KIF6 (R-3, #148) by DFT-r2SCAN (remark: without LO-TO splitting) → ω_max(Γ) 568 1/cm
ZnAlAsS (R3m, #160), ε_biax = +2% in the (10-10) plane by DFT-PBEsol (remark: without LO-TO splitting) → ω_max(Γ) 387 1/cm
Ru3Pt2Ni (P4/mmm, #123), ε_biax = -0.75% in the (100) plane by DFT-r2SCAN (remark: without LO-TO splitting) → ω_max(Γ) 256 1/cm
Sc3Co2Ga (P4/mmm, #123) by DFT-HSE06 (remark: without LO-TO splitting) → ω_max(Γ) 264 1/cm
ScMoV4 (F-43m, #216) by PET-OMAD-S (machine-learned potential) (remark: without LO-TO splitting) → ω_max(Γ) 352 1/cm
MoRhPt2Al4 (P4mm, #99) by PET-OMat-S (machine-learned potential) (remark: without LO-TO splitting) → ω_max(Γ) 350 1/cm
BTe (P-3m1, #164) by PBEsol+D3(BJ) (remark: without LO-TO splitting) → ω_max(Γ) 1008 1/cm
YLu2F3Br6 (C2/m), +0.5% uniaxial strain along [001] by r2SCAN+D3(BJ) (remark: without LO-TO splitting) → ω_max(Γ) 521 1/cm
SrLaAsS (R3m, #160) by DFT-PBEsol (remark: without LO-TO splitting) → ω_max(Γ) 205 1/cm
TaGe (I41md, #109), cell parameters taken from TaP by HISS (remark: without LO-TO splitting) → ω_max(Γ) 328 1/cm
HfPdAgCd (F-43m) by DFT-HSE06 (remark: without LO-TO splitting) → ω_max(Γ) 150 1/cm
PbZn4SeTe4 (R3m, #160), cell parameters taken from CdZn4SeTe4 by DFT-HSE06 (remark: without LO-TO splitting) → ω_max(Γ) 228 1/cm
Mg2Cd2S3Te (Cmmm) by PET-OMat-S (machine-learned potential) (remark: without LO-TO splitting) → ω_max(Γ) 249 1/cm
ordered Mg2Sn0.5Si0.5O4 (P3m1, #156) by DFT-PBEsol (remark: without LO-TO splitting) → ω_max(Γ) 886 1/cm
antifluorite Mg2Si, ε_biax = +1% in the (111) plane by DFT-r2SCAN (remark: without LO-TO splitting) → ω_max(Γ) 288 1/cm; vs measured: unstrained Mg2Si (Fm-3m): highest zone-centre phonon 266.9 cm⁻¹ (300 K, infrared-active TO mode)
Sb2Se2Te (R3m, #160), -1% uniaxial strain parallel to [0001] by r2SCAN+D3(BJ) (remark: without LO-TO splitting) → ω_max(Γ) 195 1/cm